First-principles data

Ag5Pt in Pmmm by DFT-LDA => frequency of the lowest Γ-point optical mode (negative values denote imaginary frequencies) 40.57 cm^-1
trigonal Pt9FeMn2 in P-3m1 by PET-OMat-S (machine-learned potential) => frequency of the lowest Γ-point optical mode (negative values denote imaginary frequencies) 64.22 cm^-1
tetragonal Li5PS in P4/mmm by SevenNet-l3i5 (machine-learned potential) => frequency of the lowest Γ-point optical mode (negative values denote imaginary frequencies) 177.9 cm^-1
rhombohedral GaSi2Ge in R3m by r²SCAN => near-Fermi-level density of states (DOS, window half-width ≈ 0.2 eV) 0.361 states/eV per atom, mean carrier speed at the Fermi energy 10.87 10⁵ m/s, polarization-averaged intraband plasma energy 9.055 eV, ħω_p,ab 7.643 eV, Drude plasma energy ħω_p along the c axis 11.36 eV, direction-averaged ρλ 7.766 10⁻¹⁶ Ω m²
MoSi2-type Ti2Pd in I4/mmm, +0.75% biaxial strain in the (110) plane by HSE => atomic volume 16 A^3/atom; vs experiment: unstrained Ti2Pd (I4/mmm): volume = 16.00 Å³/atom (diffraction)
hexagonal-diamond Ge in P63/mmc, (11-20) plane strained biaxially by +2.4%, remaining dimensions unchanged by vdW-DF3-opt2 (remark: without LO-TO splitting) => highest Γ-point phonon frequency 266 cm^-1; vs experiment: unstrained Ge (4-layer polytype, P63/mmc): highest zone-centre phonon = 299 cm⁻¹ (powder, Raman)
tetragonal ordered MgCuAs0.25P0.75 in I4mm by r²SCAN => density 4.687 g/cm³, avg. NN distance r_NN 2.499 Å, a-axis length 5.460 Å, c 12.34 Å, mean separation ⟨d⟩ between arsenic and its 9 closest neighbors 2.651 Å, mean separation ⟨d⟩ between phosphorus and its 9 closest neighbors 2.608 Å
2H-MoTe2 in P63/mmc, under +3.6% shear between [11-20] and [0001] by rVV10 => elastic strain energy 1.700 meV/atom, σ_shear 0.548 GPa
tetragonal ReNa3O4 in I-42m by GGA-PBEsol => enthalpy of formation -1.6 eV/atom
AlB2-type VB2, +3% uniaxial strain parallel to [0001] by r²SCAN (remark: without LO-TO splitting) => highest Γ-point phonon frequency 949 cm^-1
rhombohedral HfIn2CdO6 in R3, in the unit cell of CdIn2GeO6 by WC => theoretical energy gap 2.2 eV
tetragonal Ga2RhRu in P4/mmm by r²SCAN => enthalpy of formation -0.6 eV/atom
tetragonal CuW2Ta3 in P4/mmm by GGA-PBEsol => K_0 232 GPa
tetragonal YSm2Mg in P4mm by HISS => theoretical energy gap 0.0 eV
HfGa7 in Fm-3m by GGA-PBEsol => atomic volume 17 A^3/atom
monoclinic AuAgCu2 in P2/m by r²SCAN => atomic volume 15 A^3/atom
orthorhombic InCu2Ca2 in Immm by r²SCAN => K_0 52 GPa
orthorhombic AlMoTaTi in Pmmm by rMS-RPBEl => near-Fermi-level density of states (DOS, window half-width ≈ 0.2 eV) 0.843 states/eV per atom, mean carrier speed at the Fermi energy 3.306 10⁵ m/s
tetragonal ordered Ba0.5Sr0.5F2 in P4/mmm, (1+1) SL by GGA-PBEsol => static relative permittivity 8
trigonal TaNb2HfN4 in P3m1, in the unit cell of HfNb2VN4 by HSE => theoretical energy gap 0.0 eV
tetragonal NiPdMg2 in P4/mmm by GGA-PBEsol => frequency of the lowest Γ-point optical mode (negative values denote imaginary frequencies) 114.5 cm^-1
tetragonal Au6PdZn in I4/mmm by PET-MAD-S 1.6 (machine-learned potential) => frequency of the lowest Γ-point optical mode (negative values denote imaginary frequencies) 51.04 cm^-1
cubic InFe2Nb in Fm-3m, +1% isotropic strain within the (110) plane by GGA-PBEsol => theoretical energy gap 0.0 eV
tetragonal Zn4Ag3Cu in P4/mmm by HSE => near-Fermi-level density of states (DOS, window half-width ≈ 0.2 eV) 0.216 states/eV per atom
tetragonal Zn2Au5Ag in I4/mmm by PET-MAD-S 1.6 (machine-learned potential) => frequency of the lowest Γ-point optical mode (negative values denote imaginary frequencies) 27.79 cm^-1
monoclinic Sn4Ge2Si3C3 in Cm by PET-OMat-S (machine-learned potential) => aggregate compressional wave velocity V_P 5.111 km/s, polycrystalline transverse sound velocity 2.908 km/s, Debye temperature Θ_D from the average sound velocity 353.8 K
trigonal ZnAt2 in P-3m1 by BEEF-vdW => electron effective mass 0.14 m0
tetragonal AlRhPt2 in P4/mmm by HSE => near-Fermi-level density of states (DOS, window half-width ≈ 0.2 eV) 0.432 states/eV per atom, mean carrier speed at the Fermi energy 6.710 10⁵ m/s
orthorhombic ordered BeSe0.75S0.25 in Amm2 by RPA@r2SCAN => enthalpy of formation -1.0 eV/atom
hexagonal TiZnO3, +1.5% uniaxial strain parallel to [0001] by GGA-PBEsol => elastic strain energy 1.479 meV/atom, uniaxial stress (tension positive) 3.096 GPa
Ti3S5Se in Cm by optB88-vdW => theoretical energy gap 0.0 eV
hexagonal CeSH in P63/mmc by HSE => largest single-site spin moment (m_max) 0.917 μ_B